Simulation summary

Ag₃VSe₃S (space group R3m), Se interstitial (Seᵢ) | r²SCAN+rVV10 with HSE06 band edges | number of unpaired electrons in the 0 charge state: 0.00 | number of unpaired electrons in the -1 charge state: 1
Li₂SnTeO₆(010) surface (space group Pnn2), outermost layer O, subsurface 2 O, from the bulk band edges | r2SCAN | CBM depth below vacuum: 5.01 eV
SrMg₂As₂ (space group P-3m1), C at the As position (C_As) | r²SCAN+rVV10 with HSE06 band edges (remark: further charges may be stable) | number of unpaired electrons in the 0 charge state: 1 | number of unpaired electrons in the -1 charge state: 0.00
YZr₂N₃(110) surface (space group I4/mmm), outermost layer YZr₂N₃, subsurface YZr₂N₃ | r2SCAN | E_vac − E_F: 1.80 eV
Ba₂ZnBi₂ (space group Ibam), C at the Bi position (C_Bi) | HSE06 | (+1/-1) defect level above the top of the valence band: 0.18 eV | (+1/-1) defect level below the bottom of the conduction band: 0.37 eV
SrLaGaS4 (space group P21/m), (011) surface, ending in S over Sr | r²SCAN+rVV10 | displacement of surface sulfur atoms away from the middle of the slab: -0.21 Å
strontium tellurite(001) surface (space group P2₁/c), outermost layer O, subsurface Sr | r2SCAN | surface energy: 0.47 J/m²
ordered Sb₂Se₂.₂₅S₀.₇₅ (space group P-1), interchange of one S atom and one Se atom, charge: 0 | r²SCAN+rVV10 | formation energy of a pair of neighbouring anti-site defects: -0.04 eV
3C-silicon carbide (space group F-43m), diffusion of interstitial Ti, net charge +4 | r2SCAN | three-dimensional migration energy: 3.50 eV
diamond (carbon), F in an interstitial position (Fᵢ) | r²SCAN with HSE06 band edges | (+1/0) defect level above the top of the valence band: 3.40 eV | (+1/0) defect level below the bottom of the conduction band: 1.91 eV
AlVO4 (space group P-1), Cr on V's site, site 2i at 0.48 0.2 0.38 | r²SCAN with HSE06 band edges | ZPL for capture of a valence-band hole (initial charge state 0): 2.47 eV | lattice relaxation energy for hole capture by the 0 charge state: 0.97 eV | mean phonon energy of the q → q + 1 hole-capture transition with q = 0: 92 meV | lower bound to the Huang-Rhys S factor for hole capture at a centre in charge state 0: 10.6 | classical hole capture barrier (q = 0): 0.58 eV | vertical emission energy for radiative hole capture by the 0 state: 1.50 eV
lithium orthoniobate (space group I-43m), Mg at the Li position (Mg_Li) | r²SCAN with HSE06 band edges (remark: further charges may be stable) | (+1/0) defect level above the top of the valence band: 4.32 eV | (+1/0) defect level below the bottom of the conduction band: 1.20 eV
La2Mo3O12 (space group P-421m) | r2SCAN | atomic volume: 19.0 Å3/atom [measured: La2Mo3O12 (C2/c): volume = 15.21 Å³/atom (diffraction)]
tungsten sulfoselenide (space group P-6m2), Se interstitial (Seᵢ) | r²SCAN+rVV10 with HSE06 band edges | number of unpaired electrons in the +1 charge state: 1 | number of unpaired electrons in the 0 charge state: 0.00
stillwellite-type LaSiBO₅ (space group P3₁), B-on-Si antisite defect (B_Si), in the growth regime where the defect forms most readily | r²SCAN with HSE06 band edges | formation energy at the VBM for charge state +1: 0.54 eV | formation energy at the VBM for charge state 0: 1.51 eV | formation energy at the VBM for charge state -1: 3.04 eV
CdGa₄P₄S (space group R3m), S-on-P antisite defect (S_P), at (0, 0, 0.05), Wyckoff 3a | HSE06 | (+1/0) defect level above the top of the valence band: 2.34 eV | (+1/0) defect level below the bottom of the conduction band: 0.02 eV